Calculated properties

At the LDA level, TaVSSe3 (P3m1) (on the lattice of TaSnSSe3) shows a net magnetic moment μ of 0.18 μ_B/atom.

At the GGA-PBEsol level, BaCrO4 (I4_1/a, no. 88) (-0.5% uniaxial strain along [100]) shows a calculated band gap Eg of 2.53 eV. When unstrained BaCrO4 (Pnma) is measured, the optical gap is 2.63 eV (at an unstated temperature).

According to GGA-PBEsol, Li7Mn5O12 (P2/m, no. 10) (-3% biaxial strain in the (100) plane, other dimensions held) (remark: doubtful) has an energy relative to the unstrained structure of 16.31 meV per atom.

According to r²SCAN, Ti6Ga2Se (Fm-3m, no. 225) has a compression modulus of 110 GPa.

At the r²SCAN level, TiRh4Al5 (P4/mmm, no. 123) (-0.75% biaxial strain in the (001) plane) shows a strain perpendicular to the (001) plane of 0.929 %.

According to GW (G₀W₀@HSE06), PtSeO4 (Cmcm, no. 63) (at 2.5 GPa) has a calculated band gap Eg of 1.90 eV.

According to LDA, CO2 (R-3c, no. 167) (at 2 GPa) (remark: doubtful) has a hole effective mass (harmonic mean over directions) of 4.107 m₀.

According to OFR2, La2PtAu (Pmc2_1, no. 26) has a density of states within about 0.2 eV of the Fermi energy of 0.826 states/eV per atom.